| compound | space group | system | functional | remark | result | experiment |
|---|---|---|---|---|---|---|
| TiMoZrC | P6$_{3}$mc | - | PBEsol | - | softest optical mode frequency at q = 0 (negative if unstable) -63.94 cm-1 | - |
| RuPd | P4/mmm | - | PBE | doubtful: the cell and its end members may not have kept one structure | mixing enthalpy (reference states: Pd and Ru, both in space group Fm-3m) 207.5 meV per atom | - |
| α-NiS | P63/mmc | - | PBEsol | - | phonon-limited in-plane resistivity ρ$_{ab}$ at room temperature 52.29 μΩ·cm; phonon contribution to the c-axis resistivity at room temperature 28.34 μΩ·cm; electron-phonon coupling strength λ 0.769; mean free path of electrons at room temperature 3.081 nm | - |
| MoCu2Al | F-43m | - | PBEsol | without LO-TO splitting | highest phonon wavenumber at q = 0 (without LO–TO splitting) 312 cm-1 | - |
| face-centered cubic Zr | - | - | PBE | - | average DOS within approximately ±0.4 eV of the Fermi level 1.504 states/eV per atom | - |
| ScAuGe | P6$_{3}$mc | - | PBEsol | doubtful | intrinsic resistivity at 300 K 53.6 μΩ·cm | resistivity = 60 μΩ cm (polycrystal, 300 K) |
| Pt | Fm-3m | - | PW91 | - | V/N 15.7 Å3/atom | volume = 15.08 Å³/atom (diffraction) |
| rock salt NaCl | - | pressurized to 2 GPa | PET-OMat-S (machine-learned potential) | - | V/N 21.5 Å3/atom | NaCl (Fm-3m) at ambient pressure: volume = 22.43 Å³/atom (diffraction) |
| zinc blende Sn$_{0.5}$Ge$_{0.5}$ | - | +3% equibiaxial strain in (001) | SCAN | - | average DOS within approximately ±0.2 eV of the Fermi level 0.056 states/eV per atom | - |
| CaMg$_{2}$N$_{2}$ | P-3m1 | - | HSE06@PBE | - | computed lowest direct band-gap energy E$_{dir}$ 3.270 eV | band gap = 3.2 eV (trigonal P-3m1, powder, 300 K, diffuse reflectance) |
| KCdSb | P4/nmm | - | PET-OMAD-S (machine-learned potential) | - | modulus of rigidity (Hill average) 12.80 GPa; E$_{Hill}$ 32.35 GPa; C11 49.38 GPa; C12 10.37 GPa; C13 13.34 GPa; C33 34.38 GPa | - |
| TiPdGe | F-43m | - | HSE06 | - | computed lowest direct band-gap energy E$_{dir}$ 2.057 eV | - |
| cubic AlAs | - | uniaxial strain ∥ [111]: -3%, transverse dimensions constant | LDA | - | harmonic mean of the directional hole effective masses 0.253 m0; ΔE vs. the undeformed cell 9.570 meV per atom; uniaxial stress σ (positive in tension) -4.641 GPa | - |
| cubic spinel ZnGa$_{2}$O$_{4}$ | - | - | revPBE+D3(BJ) | - | V/N 10.7 Å3/atom | - |
| wurtzite ZnS | P63mc | -3% uniaxial strain along [0001], other dimensions held | Stillinger-Weber (force field) | - | ΔE vs. the undeformed cell 7.951 meV per atom; uniaxial stress σ (positive in tension) -4.986 GPa | - |
| CaCN$_{2}$ | R-3m | pressurized to 20 GPa | HSE06@PBE | - | computed E$_{g}$ 4.85 eV | - |